Compound  Symmetry  Case  experiment  Theory  Remark  Result
Cs4RbTl3Ni8Cr12O48  R3, No. 146  temperature: 300  -  r²SCAN+U  without scattering by spins  r2SCAN+U Boltzmann-transport lattice thermal conductivity κ_l along the highest-κ direction at 300 K 0.69 W m⁻¹ K⁻¹; average κ_L at 300 K without isotope scattering (r2SCAN+U, phonon BTE) 0.68 W m⁻¹ K⁻¹; lattice thermal conductivity along the a axis at 300 K from the Boltzmann transport equation with r2SCAN+U 0.69 W m⁻¹ K⁻¹; lattice thermal conductivity along the b axis at 300 K (BTE, r2SCAN+U) 0.69 W m⁻¹ K⁻¹; phonon thermal conductivity in the c direction at 300 K from the BTE with r2SCAN+U force constants 0.65 W m⁻¹ K⁻¹
Zn2Ni2PdPtO8  P2221  temperature: 300, grain: 50  -  r²SCAN+U  without scattering by spins  r2SCAN+U Boltzmann-transport lattice thermal conductivity κ_l along the highest-κ direction at 300 K 34.01 W m⁻¹ K⁻¹; average κ_L at 300 K without isotope scattering (r2SCAN+U, phonon BTE) 33.51 W m⁻¹ K⁻¹; lattice thermal conductivity along the a axis at 300 K from the Boltzmann transport equation with r2SCAN+U 32.47 W m⁻¹ K⁻¹; lattice thermal conductivity along the b axis at 300 K (BTE, r2SCAN+U) 31.79 W m⁻¹ K⁻¹; phonon thermal conductivity in the c direction at 300 K from the BTE with r2SCAN+U force constants 34.01 W m⁻¹ K⁻¹
layered LiCoO2  -  temperature: 300  thermal conductivity 4 W/(m K) (polycrystal, 280 K, steady-state)  r²SCAN+U+rVV10  -  r2SCAN+U Boltzmann-transport lattice thermal conductivity κ_l along the highest-κ direction at 300 K 46.51 W m⁻¹ K⁻¹; average κ_L at 300 K without isotope scattering (r2SCAN+U, phonon BTE) 34.84 W m⁻¹ K⁻¹; four-phonon contribution to the total scattering rate of heat-carrying phonons at 300 K (BTE, r2SCAN+U) 14.0 %; thermal-conductivity-weighted median phonon mean free path Λ_50 at 300 K (Boltzmann transport, r2SCAN with Hubbard U) 31.5 nm; lattice thermal conductivity along the a axis at 300 K from the Boltzmann transport equation with r2SCAN+U 46.51 W m⁻¹ K⁻¹; lattice thermal conductivity along the b axis at 300 K (BTE, r2SCAN+U) 46.51 W m⁻¹ K⁻¹
magnesium vanadium oxide MgVO2  P4/mmm, No. 123  temperature: 300  -  r²SCAN+U  without scattering by spins  r2SCAN+U Boltzmann-transport lattice thermal conductivity κ_l along the highest-κ direction at 300 K 43.77 W m⁻¹ K⁻¹; average κ_L at 300 K without isotope scattering (r2SCAN+U, phonon BTE) 42.65 W m⁻¹ K⁻¹; lattice thermal conductivity along the a axis at 300 K from the Boltzmann transport equation with r2SCAN+U 43.77 W m⁻¹ K⁻¹; lattice thermal conductivity along the b axis at 300 K (BTE, r2SCAN+U) 43.77 W m⁻¹ K⁻¹; phonon thermal conductivity in the c direction at 300 K from the BTE with r2SCAN+U force constants 35.80 W m⁻¹ K⁻¹
indium molybdenum oxide InMoO3  R3c, No. 161  temperature: 300  -  r²SCAN+U  without scattering by spins  r2SCAN+U Boltzmann-transport lattice thermal conductivity κ_l along the highest-κ direction at 300 K 18.98 W m⁻¹ K⁻¹; average κ_L at 300 K without isotope scattering (r2SCAN+U, phonon BTE) 19.28 W m⁻¹ K⁻¹; lattice thermal conductivity along the a axis at 300 K from the Boltzmann transport equation with r2SCAN+U 18.98 W m⁻¹ K⁻¹; lattice thermal conductivity along the b axis at 300 K (BTE, r2SCAN+U) 18.98 W m⁻¹ K⁻¹; phonon thermal conductivity in the c direction at 300 K from the BTE with r2SCAN+U force constants 18.95 W m⁻¹ K⁻¹
YMoO3  Pnma  temperature: 300  -  r²SCAN+U  without scattering by spins  r2SCAN+U Boltzmann-transport lattice thermal conductivity κ_l along the highest-κ direction at 300 K 2.34 W m⁻¹ K⁻¹; average κ_L at 300 K without isotope scattering (r2SCAN+U, phonon BTE) 2.08 W m⁻¹ K⁻¹; lattice thermal conductivity along the a axis at 300 K from the Boltzmann transport equation with r2SCAN+U 1.73 W m⁻¹ K⁻¹; lattice thermal conductivity along the b axis at 300 K (BTE, r2SCAN+U) 2.34 W m⁻¹ K⁻¹; phonon thermal conductivity in the c direction at 300 K from the BTE with r2SCAN+U force constants 2.13 W m⁻¹ K⁻¹
CuBe4O4F  R-3m  temperature: 300, grain: 20  -  r²SCAN+U  -  r2SCAN+U Boltzmann-transport lattice thermal conductivity κ_l along the highest-κ direction at 300 K 131.90 W m⁻¹ K⁻¹; average κ_L at 300 K without isotope scattering (r2SCAN+U, phonon BTE) 104.77 W m⁻¹ K⁻¹; four-phonon contribution to the total scattering rate of heat-carrying phonons at 300 K (BTE, r2SCAN+U) 8.1 %; thermal-conductivity-weighted median phonon mean free path Λ_50 at 300 K (Boltzmann transport, r2SCAN with Hubbard U) 56.0 nm; lattice thermal conductivity along the a axis at 300 K from the Boltzmann transport equation with r2SCAN+U 131.90 W m⁻¹ K⁻¹; lattice thermal conductivity along the b axis at 300 K (BTE, r2SCAN+U) 131.90 W m⁻¹ K⁻¹
lanthanum cobalt niobium oxide La5Co3NbO13  P21, No. 4  temperature: 300  -  r²SCAN+U  without scattering by spins  r2SCAN+U Boltzmann-transport lattice thermal conductivity κ_l along the highest-κ direction at 300 K 2.46 W m⁻¹ K⁻¹; average κ_L at 300 K without isotope scattering (r2SCAN+U, phonon BTE) 2.19 W m⁻¹ K⁻¹; lattice thermal conductivity along the a axis at 300 K from the Boltzmann transport equation with r2SCAN+U 2.18 W m⁻¹ K⁻¹; lattice thermal conductivity along the b axis at 300 K (BTE, r2SCAN+U) 1.96 W m⁻¹ K⁻¹; phonon thermal conductivity in the c direction at 300 K from the BTE with r2SCAN+U force constants 2.45 W m⁻¹ K⁻¹
silver nickel manganese oxide Ag2NiMnO4  P2/m, No. 10  temperature: 300  -  r²SCAN+U  without scattering by spins  r2SCAN+U Boltzmann-transport lattice thermal conductivity κ_l along the highest-κ direction at 300 K 27.39 W m⁻¹ K⁻¹; average κ_L at 300 K without isotope scattering (r2SCAN+U, phonon BTE) 23.13 W m⁻¹ K⁻¹; lattice thermal conductivity along the a axis at 300 K from the Boltzmann transport equation with r2SCAN+U 16.30 W m⁻¹ K⁻¹; lattice thermal conductivity along the b axis at 300 K (BTE, r2SCAN+U) 24.23 W m⁻¹ K⁻¹; phonon thermal conductivity in the c direction at 300 K from the BTE with r2SCAN+U force constants 26.61 W m⁻¹ K⁻¹
MoBO3  R-3c, No. 167  temperature: 300  -  r²SCAN+U  without scattering by spins  r2SCAN+U Boltzmann-transport lattice thermal conductivity κ_l along the highest-κ direction at 300 K 39.13 W m⁻¹ K⁻¹; average κ_L at 300 K without isotope scattering (r2SCAN+U, phonon BTE) 40.60 W m⁻¹ K⁻¹; lattice thermal conductivity along the a axis at 300 K from the Boltzmann transport equation with r2SCAN+U 39.13 W m⁻¹ K⁻¹; lattice thermal conductivity along the b axis at 300 K (BTE, r2SCAN+U) 39.13 W m⁻¹ K⁻¹; phonon thermal conductivity in the c direction at 300 K from the BTE with r2SCAN+U force constants 34.40 W m⁻¹ K⁻¹
zinc iron fluoride Zn2FeF6  C2/m, No. 12  temperature: 300  -  r²SCAN+U  without scattering by spins  r2SCAN+U Boltzmann-transport lattice thermal conductivity κ_l along the highest-κ direction at 300 K 6.87 W m⁻¹ K⁻¹; average κ_L at 300 K without isotope scattering (r2SCAN+U, phonon BTE) 4.51 W m⁻¹ K⁻¹; lattice thermal conductivity along the a axis at 300 K from the Boltzmann transport equation with r2SCAN+U 3.57 W m⁻¹ K⁻¹; lattice thermal conductivity along the b axis at 300 K (BTE, r2SCAN+U) 6.87 W m⁻¹ K⁻¹; phonon thermal conductivity in the c direction at 300 K from the BTE with r2SCAN+U force constants 3.19 W m⁻¹ K⁻¹
cadmium manganese indium oxide CdMn7In16O32  P-43m, No. 215  temperature: 300, grain: 50  -  r²SCAN+U  without scattering by spins  r2SCAN+U Boltzmann-transport lattice thermal conductivity κ_l along the highest-κ direction at 300 K 15.64 W m⁻¹ K⁻¹; average κ_L at 300 K without isotope scattering (r2SCAN+U, phonon BTE) 15.68 W m⁻¹ K⁻¹; lattice thermal conductivity along the a axis at 300 K from the Boltzmann transport equation with r2SCAN+U 15.64 W m⁻¹ K⁻¹; lattice thermal conductivity along the b axis at 300 K (BTE, r2SCAN+U) 15.64 W m⁻¹ K⁻¹; phonon thermal conductivity in the c direction at 300 K from the BTE with r2SCAN+U force constants 15.64 W m⁻¹ K⁻¹